Computed values

crystal, space group, system, expt., method, remark, result
HfNbC2, R-3m, -, -, PET-OMAD-S (machine-learned potential), -, mean atomic volume 11.6 Å^3/atom
2H-tantalum disulfide, -, at p = 1.5 GPa, -, PBE+SOC, -, DOS near E_F (about ±0.2 eV) 0.723 states/eV per atom
α-SnCN2H5I3, Amm2, -, "volume 21.13 Å³/atom (340 K, diffraction)", PBEsol, -, mean atomic volume 20.5 Å^3/atom
ScPb2NbO6, "Amm2, #38", -, -, vdW-DF, -, formation energy from the elements -2.50 eV atom⁻¹
TiTa2W3, "P2/m, #10", biaxially strained by -1.2% in the (100) plane, -, r²SCAN, -, a-axis lattice constant 2.830 Å; b-axis length 4.465 Å; lattice parameter c 7.801 Å; crystal density 16.20 g cm⁻³; mean nearest-neighbour (NN) spacing 2.732 Å; shortest W–neighbor distance in the first coordination shell 2.709 Å
SrPbTi2O6, "Pmm2, #25", -, "SrPbTi2O6 (alloy, P4mm): static permittivity 813 (298 K, dielectric measurement at 100 Hz)", PBEsol, doubtful: two programs disagree under PBEsol, static relative permittivity 152.1
ordered Sn0.8Ge0.2Se2, "P-3m1, #164", +2.4% [1-100] uniaxial strain, -, PBE+D3(BJ), -, mean atomic volume 25.0 Å^3/atom
Sr2MoCrO6, P4/mmm, +2% biaxial strain in the (001) plane, -, r²SCAN, not the ground state, magnetization M 0.26 Bohr magnetons per atom
SnGe2O6, "C222, #21", at p = 2.5 GPa, -, HSE06@PBE, -, computed smallest valence-to-conduction band gap at the same k-point 4.571 eV
ordered Zr0.25Ti0.75O2, "P1, #1", biaxially strained by +1% in the (001) plane, -, SevenNet-l3i5 (machine-learned potential), -, mean atomic volume 12.7 Å^3/atom
Cu2PtNi, "R3m, #160", -, -, MACE-MPA-0 (machine-learned potential), -, formation energy from the elements -0.03 eV atom⁻¹
Mg6AuSb, "Amm2, #38", -, -, LDA, doubtful: it includes the strain energy of another functional's geometry, formation energy from the elements -0.20 eV atom⁻¹